| formula | symmetry | system | method | cell volume per atom [A^3/atom] | measured |
|---|---|---|---|---|---|
| LaYNb$_{2}$O$_{8}$ | C2, monoclinic | (010) plane strained biaxially by +3% | PBEsol | 13 | - |
| CoNiGe$_{4}$ | R$\bar{3}$m, rhombohedral | uniaxial strain ε = -0.5% along [0001] | PBEsol | 15 | - |
| CoCuTe$_{3}$ | C2/m, monoclinic | (001) plane strained biaxially by -2% | rev-vdW-DF2 | 22 | - |
| Hf$_{4}$ZnSn | C2/m, monoclinic | (001) plane strained biaxially by -3% | revPBE | 21 | - |
| WMo | R3, rhombohedral | - | PBE | 16 | - |
| Al4TeSeS2 | P3m1 | +0.5% biaxial strain in the (0001) plane | PBE+D3(BJ) | 24 | - |
| AgInSn$_{2}$ | P$\bar{6}$m2, hexagonal | - | r2SCAN | 26 | - |
| Fe$_{2}$PtNi$_{9}$ | P4/mmm, tetragonal | uniaxial strain ε = +2% along [100] | PBE | 12 | - |
| GeSiSb$_{2}$ | R3m, rhombohedral | - | PBE+D3(BJ) | 31 | - |
| tetrataenite (NiFe) | - | at 3 GPa | PET-OMat-S (machine-learned potential) | 11 | NiFe (P4/mmm) at ambient pressure: volume 11.49 Å³/atom (diffraction) |
| cubic perovskite PbSnO$_{3}$ | - | - | r2SCAN | 14 | PbSnO3 (Fd-3m): volume 15.39 Å³/atom (diffraction) |
| Zr2CN | C2/m | -2.4% uniaxial strain along [010] | MACE-MPA-0 (machine-learned potential) | 13 | - |